Simulation summary

Task: estimate the r2SCAN + SOC result for CuMnNiPt (F4̄3m, No. 216).
Answer: spin-only magnetisation 1.05 T

Task: estimate the r2SCAN + SOC result for FeNi2 (C2/m).
Answer: spin-only magnetisation 1.54 T
Measurements on FeNi2 (alloy, Fm-3m) find a saturation moment per atom of 1.444 μB (2 K, SQUID).

Q: What does r2SCAN + SOC give for Ni₇Sn (Fm3̄m, No. 225)?
A: The spin-only magnetisation is 0.46 T.

Q: What does r2SCAN + SOC give for HfMoCo4 (F-43m)?
A: The spin-only magnetisation is 1.10 T.

Task: estimate the r2SCAN + SOC result for B₆Co₂₀Ta₃ (Fm3̄m, No. 225).
Answer: spin-only magnetisation 0.92 T

Task: estimate the r2SCAN + SOC result for GdK₃O₈P₂ (P2₁/m, No. 11).
Answer: spin-only magnetisation 0.41 T
Experimentally, it has a saturation moment per atom of 0.4807 μB (powder, in a saturating field, 1.8 K, saturation of M(H) up to 7 T).

Task: estimate the r2SCAN + SOC result for antiperovskite CMgNi₃.
Answer: spin-only magnetisation 0.12 T

Q: What does r2SCAN + SOC give for GaMn₂Nb (Fm3̄m, No. 225)?
A: The spin-only magnetisation is 1.09 T.

Q: What does r2SCAN + SOC give for GdO₈ScV₂ (I4̄m2, No. 119)?
A: The spin-only magnetisation is 0.53 T.

Task: estimate the r2SCAN + SOC result for Co₇Fe₂Y₃ (R3̄m, No. 166).
Answer: spin-only magnetisation 0.93 T

Task: estimate the r2SCAN + SOC result for Mg₂MnN₄Nb (P2/m, No. 10).
Answer: spin-only magnetisation 0.53 T

Task: estimate the r2SCAN + SOC result for Mn3Fe4 (I4/mmm).
Answer: spin-only magnetisation 0.50 T